* La2NiCu3 (#25): r2SCAN (remark: metallic, and in good metals electrons carry most of the heat) electronic thermal conductivity by Wiedemann Franz at 300 K 21 W/(m K), bulk over shear modulus 6.16, longitudinal sound speed 3.59 km/s, transverse sound speed 1.31 km/s, mean sound speed 1.49 km/s, Debye temperature 163 K, minimum lattice thermal conductivity 0.47 W/(m K)
* ScSi3 (Cmcm): r2SCAN (remark: metallic, and in good metals electrons carry most of the heat) electronic thermal conductivity by Wiedemann Franz at 300 K 38 W/(m K), bulk over shear modulus 1.33, longitudinal sound speed 7.77 km/s, transverse sound speed 4.76 km/s, mean sound speed 5.26 km/s, Debye temperature 613 K, minimum lattice thermal conductivity 1.5 W/(m K)
* BaAg2Al3 (#191): r2SCAN (remark: metallic, and in good metals electrons carry most of the heat) electronic thermal conductivity by Wiedemann Franz at 300 K 44 W/(m K), bulk over shear modulus 1.66, longitudinal sound speed 4.69 km/s, transverse sound speed 2.71 km/s, mean sound speed 3.01 km/s, Debye temperature 323 K, minimum lattice thermal conductivity 0.73 W/(m K)
* SmNiP (#194): r2SCAN (remark: metallic, and in good metals electrons carry most of the heat) electronic thermal conductivity by Wiedemann Franz at 300 K 18 W/(m K), bulk over shear modulus 2.05, longitudinal sound speed 5.29 km/s, transverse sound speed 2.88 km/s, mean sound speed 3.21 km/s, Debye temperature 367 K, minimum lattice thermal conductivity 0.91 W/(m K)
* Heusler ScPd2Sn (#225): r2SCAN (remark: metallic, and in good metals electrons carry most of the heat) electronic thermal conductivity by Wiedemann Franz at 300 K 16 W/(m K), bulk over shear modulus 3.66, longitudinal sound speed 4.58 km/s, transverse sound speed 2.05 km/s, mean sound speed 2.31 km/s, Debye temperature 265 K, minimum lattice thermal conductivity 0.72 W/(m K) [measured: Debye temperature 277 K (cubic L21 Heusler, ceramic, calorimetric, relaxation calorimetry)]
* CaNi2GeAs (#107): r2SCAN (remark: metallic, and in good metals electrons carry most of the heat) electronic thermal conductivity by Wiedemann Franz at 300 K 25 W/(m K), bulk over shear modulus 2.12, longitudinal sound speed 5.07 km/s, transverse sound speed 2.73 km/s, mean sound speed 3.05 km/s, Debye temperature 358 K, minimum lattice thermal conductivity 0.91 W/(m K)
* ScHfIrCu (F-43m): r2SCAN (remark: metallic, and in good metals electrons carry most of the heat) electronic thermal conductivity by Wiedemann Franz at 300 K 20 W/(m K), bulk over shear modulus 2.91, longitudinal sound speed 4.43 km/s, transverse sound speed 2.15 km/s, mean sound speed 2.42 km/s, Debye temperature 280 K, minimum lattice thermal conductivity 0.74 W/(m K)
* alpha-PdBi2: r2SCAN (remark: metallic, and in good metals electrons carry most of the heat) electronic thermal conductivity by Wiedemann Franz at 300 K 25 W/(m K), bulk over shear modulus 2.88, longitudinal sound speed 2.74 km/s, transverse sound speed 1.33 km/s, mean sound speed 1.50 km/s, Debye temperature 151 K, minimum lattice thermal conductivity 0.35 W/(m K) [measured: PdBi2 (tetragonal beta phase, I4/mmm): Debye temperature 138 K (single crystal, calorimetric, relaxation calorimetry)]
* VZn2Ga (#123): r2SCAN (remark: metallic, and in good metals electrons carry most of the heat) electronic thermal conductivity by Wiedemann Franz at 300 K 86 W/(m K), bulk over shear modulus 1.36, longitudinal sound speed 5.42 km/s, transverse sound speed 3.30 km/s, mean sound speed 3.64 km/s, Debye temperature 452 K, minimum lattice thermal conductivity 1.2 W/(m K)
* Sc2O (#141): r2SCAN (remark: metallic, and in good metals electrons carry most of the heat) electronic thermal conductivity by Wiedemann Franz at 300 K 14 W/(m K), bulk over shear modulus 1.61, longitudinal sound speed 7.64 km/s, transverse sound speed 4.46 km/s, mean sound speed 4.94 km/s, Debye temperature 590 K, minimum lattice thermal conductivity 1.5 W/(m K)
* CoAg3Zn4 (#123): r2SCAN (remark: metallic, and in good metals electrons carry most of the heat) electronic thermal conductivity by Wiedemann Franz at 300 K (PBEsol) 110 W/(m K), bulk over shear modulus 2.90, longitudinal sound speed 4.22 km/s, transverse sound speed 2.05 km/s, mean sound speed 2.30 km/s, Debye temperature 280 K, minimum lattice thermal conductivity 0.77 W/(m K)
* TaNbC2 (#123): r2SCAN (remark: metallic, and in good metals electrons carry most of the heat) electronic thermal conductivity by Wiedemann Franz at 300 K 34 W/(m K), bulk over shear modulus 1.46, longitudinal sound speed 7.52 km/s, transverse sound speed 4.50 km/s, mean sound speed 4.98 km/s, Debye temperature 663 K, minimum lattice thermal conductivity 1.8 W/(m K)
* Ta3Si (#86): r2SCAN (remark: metallic, and in good metals electrons carry most of the heat) electronic thermal conductivity by Wiedemann Franz at 300 K (PBEsol) 5.5 W/(m K), bulk over shear modulus 2.31, longitudinal sound speed 4.97 km/s, transverse sound speed 2.60 km/s, mean sound speed 2.91 km/s, Debye temperature 339 K, minimum lattice thermal conductivity 0.86 W/(m K)
* NbPd8 (#139): r2SCAN (remark: metallic, and in good metals electrons carry most of the heat) electronic thermal conductivity by Wiedemann Franz at 300 K 86 W/(m K), bulk over shear modulus 2.94, longitudinal sound speed 4.96 km/s, transverse sound speed 2.40 km/s, mean sound speed 2.69 km/s, Debye temperature 325 K, minimum lattice thermal conductivity 0.89 W/(m K)
* Mn3RhN antiperovskite: r2SCAN (remark: metallic, and in good metals electrons carry most of the heat) electronic thermal conductivity by Wiedemann Franz at 300 K (PBEsol) 17 W/(m K), bulk over shear modulus 1.70, longitudinal sound speed 6.03 km/s, transverse sound speed 3.46 km/s, mean sound speed 3.85 km/s, Debye temperature 499 K, minimum lattice thermal conductivity 1.4 W/(m K)
* Heusler Co2FeGa: r2SCAN (remark: metallic, and in good metals electrons carry most of the heat) electronic thermal conductivity by Wiedemann Franz at 300 K (PBEsol) 120 W/(m K), bulk over shear modulus 1.93, longitudinal sound speed 6.22 km/s, transverse sound speed 3.44 km/s, mean sound speed 3.84 km/s, Debye temperature 507 K, minimum lattice thermal conductivity 1.4 W/(m K)